DFT results

compound, symmetry, system, functional, remark, result, observed
WB6, Pm-3m, -, r²SCAN, -, cell volume per atom 9.7 Å³ per atom, -
ε-Ag2V4O11, C2/m, -, r2SCAN+U, -, density 4.72 g/cm^3; ΔE vs. competing phases 25 meV atom⁻¹, -
orthorhombic Sn2InK, Cmcm, -, r²SCAN, -, cell volume per atom 33.9 Å³ per atom, -
cubic NbScSr2O6, Fm-3m, -, r²SCAN, -, density 5.13 g/cm^3; ΔE vs. competing phases 21 meV atom⁻¹; cohesive energy per atom 6.51 eV per atom, -
hexagonal Bi2Zr3Te, P63/mmc, spin-restricted, r²SCAN, -, bulk modulus B_0 85 GPa, -
trigonal CsFeS2O8, P-3, -, r²SCAN, -, formation energy from the elements -1.70 eV per atom, -
rhombohedral AuLaS2, R-3m, -, HSE06, -, calculated smallest valence-to-conduction band separation at the same k-point 3.57 eV, -
monoclinic NiBiAg2LiO5, C2/m, -, r2SCAN+U, -, maximum local magnetic moment 1.69 Bohr magnetons; spontaneous magnetization 0.00 T; min(E_non-FM) − E_FM -2 meV per magnetic atom, -
monoclinic RuCrBaH6, Cc, -, r²SCAN, -, formation energy from the elements -0.30 eV per atom, -
orthorhombic NiFeC4N4, Cmmm, -, r²SCAN, the magnetic order is undecided, maximum local magnetic moment 1.67 Bohr magnetons; spontaneous magnetization 0.14 T; min(E_non-FM) − E_FM 0.0 meV per magnetic atom, -
rhombohedral Ni3TeO6, R3, -, r2SCAN+rVV10, -, formation energy from the elements -1.23 eV per atom, "formation enthalpy = -1265 kJ/mol (powder, 298 K, transpiration vapour pressure)"
tetragonal ReFe2O6, P42/mnm, -, r²SCAN, -, largest altermagnetic splitting between spin-up and spin-down bands 0.58 eV; average AM spin splitting 0.108 eV; stabilization energy of the best altermagnetic state over the best non-altermagnetic state 41.8 meV per magnetic atom, -